First-principles data

compound & symmetry & system & theory & result & observed \\
\hline
Cu6TaVTe8 & P-4m2 & - & r2SCAN+rVV10 & formation energy relative to the convex hull 0.0 meV per atom; cohesive energy per atom 3.92 eV per atom; crystallographic density D_x 6.70 g/cc; formation enthalpy with spin-orbit coupling -0.280 eV per atom & - \\
Sr2NiRh4Sn3 & P-4m2 & - & r2SCAN & ⟨V_Bader⟩(Sr) 18.4 Å³; ⟨V_Bader⟩(Ni) 16.1 Å³; ⟨V_Bader⟩(Rh) 23.0 Å³; ⟨V_Bader⟩(Sn) 21.7 Å³ & - \\
Y₆Sb₂As₃Te & C2/m, no. 12 & - & r2SCAN+rVV10 & V_zz at the Sb nucleus -0.74 ×10²¹ V/m²; Sb-site field-gradient asymmetry parameter 0.83; magnitude of e²qQ/h at the Sb site 9.66 MHz; Sb NQR frequency ν_NQR (highest line) 2.63 MHz; V_zz at the Te nucleus 2.91 ×10²¹ V/m²; Te-site field-gradient asymmetry parameter 0.90 & - \\
Cr₃Al₈ & C2/m, no. 12 & - & r2SCAN & volume 14.8 Å³/atom & - \\
Mg₃SeS₂ & Cc, no. 9 & - & r2SCAN & m_h* (⊥ ab plane) 0.80 m0; a-axis hole effective mass 3.0 m0; hole mass along the b-axis 6.2 m0 & - \\
Rb₂MgZnBi₂ & Ibam, no. 72 & - & r2SCAN+rVV10 & ⟨V_Bader⟩(Rb) 31.6 Å³; ⟨V_Bader⟩(Mg) 8.4 Å³; ⟨V_Bader⟩(Zn) 19.8 Å³; ⟨V_Bader⟩(Bi) 55.0 Å³ & - \\
AgIn₂GaSn & P4/nmm, no. 129 & - & r2SCAN & V_zz at the Sn nucleus 2.04 ×10²¹ V/m²; Sn-site field-gradient asymmetry parameter 0.00 & - \\
La₃Au₂Al₄ & C2/m, no. 12 & - & r2SCAN & lanthanum 5d density of states at the Fermi energy per eV per lanthanum atom 1.20; lanthanum 4f density of states at the Fermi energy per eV per lanthanum atom 0.094; gold 5d density of states at the Fermi energy per eV per gold atom 0.11; aluminum 3p density of states at the Fermi energy per eV per aluminum atom 0.49 & - \\
PbIrF₇ & P1̄, no. 2 & 193Ir nuclear gamma resonance (NGR) spectrum & r2SCAN+rVV10 & δ(Ir) relative to metallic Ir -0.42 mm/s & - \\
Ni₅Ge₂ & C2/c, no. 15 & - & r2SCAN & minimum nickel–germanium bond distance d_min 2.34 angstrom & - \\
NaSnP & P6₃mc, no. 186 & - & GW (G0W0@r2SCAN) & calculated smallest direct gap 2.00 eV; Z(VBM) 0.75; quasiparticle residue at the bottom of the conduction band 0.78; calculated band-gap energy (incl. SOC) 1.33 eV; calculated lowest direct bandgap including spin-orbit interaction 1.99 eV & band gap = 0.95 eV (powder, diffuse reflectance) \\
MoI3 & P63/mcm & - & HSE06 & calculated smallest direct gap 2.81 eV & - \\
Ba₂SrAs & R3m, no. 160 & - & r2SCAN+rVV10 & logarithmic volume derivative of the magnetic moment -0.43; bulk modulus −V(∂P/∂V) 12.9 GPa & - \\
NiAuBi₃ & P2₁/m, no. 11 & - & r2SCAN+rVV10 & absorption cross section per unit volume of a small sphere in water from 400 to 700 nm 12 μm²/μm³; absorption cross section per unit volume of a small sphere in water from 700 to 1350 nm 3.7 μm²/μm³ & - \\
LaY₃O₆ & C2, no. 5 & - & r2SCAN & effective mass of holes at 9° to the a-axis 3.8 m0; hole mass along the b-axis 7.7 m0; hole effective mass at 9° from the c* axis 8.1 m0 & - \\
Zr₃Pt₄Sb₄ & I4̄2m, no. 121 & - & r2SCAN & electron effective mass 0.67 m0 & - \\